Crystal; Space group; Case; Method; Theoretical minimum direct energy gap [eV]; lab value
MgPbSeTe; R3m; (11-20) surface, 4.3 Å film; HSE06@PBE; 2.866; -
β-CuCl; -; -; PBE; 0.554; CuCl (F-43m): band gap 3.4 eV (0 K)
Mg3ZnO4 (11-20); P3m1; thickness t = 8.0 Å; LDA; 2.311; -
BaNCSCl; P2_1/m; -; PBE; 4.213; -
Ga3PAs2; Imm2; -; GLLB-SC; 1.635; -
HfZrO4; P2_1/m; -; HSE06@PBE; 6.360; -
B8 MgTe (10-10); -; thickness t = 7.2 Å; HSE06; 2.599; bulk MgTe (F-43m): band gap 3.6 eV
w-BN; P63mc; (11-20) surface, 6.4 Å film; GLLB-SC; 6.690; BN (hexagonal (h-BN), P63/mmc): smallest direct gap 6.4 eV (film, 300 K, photocurrent spectroscopy)
tetragonal SnO; -; two-dimensional crystal, 3-layer-thick film; rev-vdW-DF2; 1.934; bulk SnO (P4/nmm): smallest direct gap 2.27 eV
PbSe; Cmcm; two-dimensional crystal, 2-layer-thick film; optB88-vdW; 1.214; bulk PbSe (rocksalt, Fm-3m): smallest direct gap 0.29 eV (300 K, direct)
GeSiO4; Cmmm; (100) surface, 12.1 Å film; HSE06@PBE; 4.738; -
WSeTe; P-3m1; -; LDA; 1.390; -
NaBS2 (010); P2_1/c; thickness t = 8.2 Å; LDA; 2.042; -
rock-salt MgO (001); -; thickness t = 8.4 Å; HSE06; 4.948; bulk MgO (rock-salt, Fm-3m): band gap 7.8 eV (approximate)
Ge2Sb2Se5; P-3m1; sheet, 2 layers; LDA (VWN); 0.260; -
BeZnO2 (11-20); P3m1; thickness t = 4.5 Å; HSE06@PBE; 4.423; -